{"compound": "Y3ZnN", "space_group": "Pm-3m", "method": "DFT (PBEsol)", "average volume per atom [Å³/atom]": 20.9}
{"compound": "PuNbO4", "space_group": "C2/c", "method": "r2SCAN meta-GGA", "average volume per atom [Å³/atom]": 13.1}
{"compound": "CuFeO(PO4)", "space_group": "Pnma", "method": "r²SCAN+U", "average volume per atom [Å³/atom]": 10.8, "measured": "volume 10.77 Å³/atom (diffraction)"}
{"compound": "MnCoGa", "space_group": "I4mm", "system": "non-spin-polarized", "method": "r2SCAN meta-GGA", "average volume per atom [Å³/atom]": 11.3}
{"compound": "Cd2InBi5", "space_group": "Cm", "method": "r²SCAN+rVV10", "average volume per atom [Å³/atom]": 29.6}
{"compound": "CuMg2GaS4", "space_group": "I-42m", "method": "HSEsol", "average volume per atom [Å³/atom]": 20.3}
{"compound": "Sr16YSc31O64", "space_group": "Cm", "method": "r2SCAN meta-GGA", "average volume per atom [Å³/atom]": 12.7}
{"compound": "NaAlSe2", "space_group": "I-42d", "method": "r²SCAN+rVV10", "average volume per atom [Å³/atom]": 25.5, "measured": "NaAlSe2 (C2/c): volume 24.88 Å³/atom (diffraction)"}
{"compound": "GdCu2", "space_group": "P6/mmm", "method": "r2SCAN meta-GGA", "average volume per atom [Å³/atom]": 18.5}
{"compound": "Ag2BeSnS4", "space_group": "I-42m", "method": "r2SCAN meta-GGA", "average volume per atom [Å³/atom]": 21.1}
{"compound": "Y7MnAl24O48", "space_group": "P1", "method": "r2SCAN meta-GGA", "average volume per atom [Å³/atom]": 10.6}
{"compound": "SrMgF4", "space_group": "Cmc21", "method": "r2SCAN meta-GGA", "average volume per atom [Å³/atom]": 13.2, "measured": "SrMgF4 (P21): volume 13.31 Å³/atom (298 K, diffraction)"}
{"compound": "HgInGaS4", "space_group": "I-4", "method": "r2SCAN meta-GGA", "average volume per atom [Å³/atom]": 24.9}
{"compound": "GaZr4N3", "space_group": "P63/mmc", "method": "r²SCAN+rVV10", "average volume per atom [Å³/atom]": 14.0}
{"compound": "Zr2Co17", "space_group": "R-3m", "method": "r2SCAN meta-GGA", "average volume per atom [Å³/atom]": 12.1}
{"compound": "Lu16Bi15AuO48", "space_group": "R3", "method": "r2SCAN meta-GGA", "average volume per atom [Å³/atom]": 15.0}
{"compound": "ErCu4Al", "space_group": "P-6m2", "method": "r2SCAN meta-GGA", "average volume per atom [Å³/atom]": 14.9}
{"compound": "Sc31VAg32", "space_group": "Im-3m", "method": "r2SCAN meta-GGA", "average volume per atom [Å³/atom]": 19.8}
{"compound": "Ca3In2Br8", "space_group": "C2/m", "method": "r²SCAN+rVV10", "average volume per atom [Å³/atom]": 35.9}
{"compound": "Cu3NbTe2S2", "space_group": "Cmm2", "method": "r2SCAN meta-GGA", "average volume per atom [Å³/atom]": 23.5}
{"compound": "Sr6YGa(BO3)6", "space_group": "R-3", "method": "HSE06 hybrid DFT", "average volume per atom [Å³/atom]": 12.3}
{"compound": "C49 HfSi2", "space_group": "Cmcm", "method": "r2SCAN meta-GGA", "average volume per atom [Å³/atom]": 16.2, "measured": "volume 16.23 Å³/atom (diffraction)"}
{"compound": "GdIr2Ga2", "space_group": "P4/nmm", "method": "r2SCAN meta-GGA", "average volume per atom [Å³/atom]": 18.1}
{"compound": "Mg24Al15AsN32", "space_group": "P1", "system": "non-spin-polarized", "method": "r²SCANh", "average volume per atom [Å³/atom]": 10.8}